When HfGeO4 (I41/a) is measured, the volume is 10.34 Å³/atom (diffraction). At the SevenNet-l3i5 (machine-learned potential) level, HfGeO<sub>4</sub> in R-3m shows a cell volume per atom of 10.2 Å³/atom. According to Stillinger-Weber (force field), ordered ZnSe<sub>0.8</sub>Te<sub>0.2</sub> in I-4m2 (+2% biaxial strain in the (100) plane) has a cell volume per atom of 24.6 Å³/atom. According to DFT (PBE), MoVHfN<sub>3</sub> in P3m1 (at 4.5 GPa) has a cell volume per atom of 10.4 Å³/atom. According to DFT (PBE), V<sub>2</sub>In<sub>2</sub>O<sub>3</sub>S<sub>3</sub> in C2 (no spin) has a cell volume per atom of 16.7 Å³/atom. At the DFT (PBEsol) level, BiTl in Pm-3m shows a cell volume per atom of 29.4 Å³/atom. At the PET-OMAD-S (machine-learned potential) level, Ga<sub>5</sub>PAs<sub>2</sub>Sb<sub>2</sub> in R3m (at 3 GPa) shows a cell volume per atom of 23.3 Å³/atom. According to rigid-ion Morse (force field), Sn<sub>2</sub>ZnMgO<sub>6</sub> in Pmc2<sub>1</sub> has a cell volume per atom of 11.0 Å³/atom. According to DFT (PBE), HfTa<sub>5</sub>C<sub>6</sub> in P-3m1 has a cell volume per atom of 11.4 Å³/atom. At the CHGNet 0.3.0 (machine-learned potential) level, VZrBa<sub>2</sub>S<sub>6</sub> in P-3m1 shows a cell volume per atom of 25.0 Å³/atom. Experimentally, GeS2 (I-42d) has a volume of 22.88 Å³/atom (diffraction). At the PBE+D3(BJ) level, tetragonal GeS<sub>2</sub> in I-42d shows a cell volume per atom of 23.1 Å³/atom. At the rigid-ion Morse (force field) level, Sn<sub>2</sub>SrCaO<sub>6</sub> in P4/mmm shows a cell volume per atom of 13.2 Å³/atom. According to DFT (PBE), Zn<sub>2</sub>MgO<sub>3</sub> in Cm has a cell volume per atom of 12.3 Å³/atom. According to PW91, ordered InP<sub>0.5</sub>As<sub>0.5</sub> in P3m1 has a cell volume per atom of 27.8 Å³/atom. According to PET-OMAD-S+D3(BJ) (machine-learned potential), InGaSe2 in R3m has a cell volume per atom of 25.0 Å³/atom. According to DFT (PBE), GeCdZn4O6 in Cm has a cell volume per atom of 13.6 Å³/atom. Experiment gives Mo (Im-3m) a volume of 15.59 Å³/atom (diffraction). According to DFT-LDA, body-centered cubic Mo has a cell volume per atom of 15.1 Å³/atom.